- tetragonal Co14Ni in P4_2/mnm, #136, C interstitial: r2SCAN E_bind (single C interstitial) -1.59 eV, effective volume of one added carbon atom 6.2 Å³, C-induced change in net cell magnetic moment (one atom added) -1.16 Bohr magnetons
- tetragonal MgCdS2 in P-4m2, #115: r2SCAN+rVV10 K_0 62 GPa
- triclinic AgHf7O16 in P1, #1: PBE0 calculated lowest direct bandgap 3.07 eV, density ρ 9.97 g/cm3, decomposition energy (negative if stable) 142 meV/atom
- Gd3BiO3 in C2/m: r2SCAN+rVV10 formation energy -3.01 eV atom⁻¹
- orthorhombic MnP: r2SCAN maximum local magnetic moment 2.25 Bohr magnetons, magnetization 0.00 T, Fermi-level spin polarization magnitude 0.00 %, energy change from FM to the most stable non-FM ordering -26.2 meV per magnetic atom; vs measured: ordered moment = 1.3 μB (for Mn), saturation moment per atom = 0.65 μB (saturation moment per Mn atom)
- orthorhombic Dy3Cu2Ga3 in Cmcm, #63, (010) face: r2SCAN (remark: on (010), C next to Dy, H to Cu and Dy) activation barrier E_a for CH4(ads) dissociation calculated with the r2SCAN functional 0.97 eV, E_a(CH4(g) dissociative adsorption, r2SCAN) 0.758 eV, E_ads(dissociated CH4, adjacent fragments, r2SCAN) 0.23 eV, r2SCAN saddle-point energy for CH4 dissociation 0.76 eV
- triclinic Nb2Ni5Te6 in P-1, #2: r2SCAN+rVV10 formation energy -0.37 eV atom⁻¹
- β-Ta2H: r2SCAN volume 12.9 A^3/atom